Simulation summary

According to PBEsol, Sn2SiC [P3m1] (+1% uniaxial strain along [0001]) (remark: without LO-TO splitting) has a highest optical phonon frequency at Γ of 525 cm^-1.

Measurements on HfNi2 (Fd-3m) find a volume of 13.72 Å³/atom (diffraction). At the SevenNet-0 (machine-learned potential) level, C15 HfNi2 [Fd-3m] shows a cell volume per atom of 13.8 Å^3/atom.

According to MACE-MPA-0 (machine-learned potential), Na2LiSb [F-43m] has a longitudinal sound velocity vl (polycrystalline) of 3.961 km/s, a transverse wave speed cT in a polycrystalline solid of 2.187 km/s and an elastic Debye temperature θD of 254.7 K.

At the HISS+SOC level, Ba2RhPd [R3m] (+2.25% uniaxial strain along [1-100]) shows a D(E) averaged from about 0.2 eV below to about 0.2 eV above EF of 0.541 states/eV per atom, a ⟨vF⟩ of 3.397 10⁵ m/s, a strain-induced change in total energy of 2.153 meV per atom and a uniaxial normal stress (compression negative) of 0.772 GPa.

According to HSE06, La3Zn2 [I4/mmm] has a D(E) averaged from about 0.2 eV below to about 0.2 eV above EF of 0.674 states/eV per atom.

When unstrained MoTe2 (P63/mmc) is measured, the band gap is 1.0 eV (single crystal, resistivity versus temperature). At the TASK level, 2H-MoTe2 [P63/mmc] (-1% uniaxial strain along [0001]) shows a theoretical band gap Eg of 1.01 eV.

According to r²SCAN, LaY2Fe3Si6 [C2/m] has a ρ of 5.351 g/cc, an average nearest-neighbor distance of 2.477 angstrom, an a-axis lattice constant of 6.755 angstrom, a length of lattice vector b of 11.68 angstrom, a lattice parameter c of 5.605 angstrom and a conventional unit cell angle β of 113.6 °.

At the HSE06 level, Nb5Fe [P4/mmm] shows a cell volume per atom of 17.1 Å^3/atom.

At the HSE06 level, Cu2MnGeS2Te2 [Fmm2] shows a highest spin moment of any atom of 4.491 μB.

According to PBEsol, InGaAl3N5 [Imm2] has a B0 of 184 GPa.

At the MVS level, ordered Sn0.25Ge0.75S2 [P-4] (remark: doubtful) shows a harmonic average of the effective mass of holes over crystal directions of 0.697 m0.

At the SG4 level, ScPdNi4 [F-43m] (uniaxial [110] strain of +3%, laterally clamped) shows a D(E) averaged from about 0.2 eV below to about 0.2 eV above EF of 1.205 states/eV per atom, a strain-induced change in total energy of 9.634 meV per atom and a uniaxial normal stress (compression negative) of 8.128 GPa.

According to MACE-MPA-0 (machine-learned potential), ZrNi2P2 [I4/mmm] has a cell volume per atom of 13.1 Å^3/atom.

According to PBEsol, Hf6Ag5Au [Cmm2] has a lowest ω_opt(Γ) (< 0 if imaginary) of 48.52 cm^-1.

According to HSE06, SrAg5 [F-43m] has a D(E) averaged from about 0.2 eV below to about 0.2 eV above EF of 0.404 states/eV per atom.

According to PBEsol, KNa2SbO4 [I-42m] has a conduction-band effective mass of 0.45 m0.

According to PBEsol, Si3As4 [P-43m] has a theoretical band gap Eg of 0.25 eV.

According to PBEsol, η-AuSn4 [Ccce] (uniaxial [100] strain of +3%, laterally clamped) (remark: doubtful) has a strain-induced change in total energy of 6.219 meV per atom.

At the r²SCAN level, CdMg3S2Te2 [Pm] (remark: without LO-TO splitting) shows a highest optical phonon frequency at Γ of 349 cm^-1.

According to HSE06, CdGaAsO [R3m] has a lowest ω_opt(Γ) (< 0 if imaginary) of 61.06 cm^-1.

At the AM05 level, NbHfTaC3 [Imm2] shows a D(E) averaged from about 0.2 eV below to about 0.2 eV above EF of 0.290 states/eV per atom.

According to optB86b-vdW, Sc4AsS3 [I4/mmm] (remark: doubtful: it includes the strain energy of another functional's geometry) has a formation energy from the elements of -1.93 eV per atom.

According to LDA, Ga3AlN2Sb2 [Cmm2] (remark: without LO-TO splitting) has a highest optical phonon frequency at Γ of 668 cm^-1.

At the r²SCAN level, RbInO2 [R-3m] (uniaxial strain ∥ [0001]: +1.5%) shows a cell volume per atom of 15.7 Å^3/atom.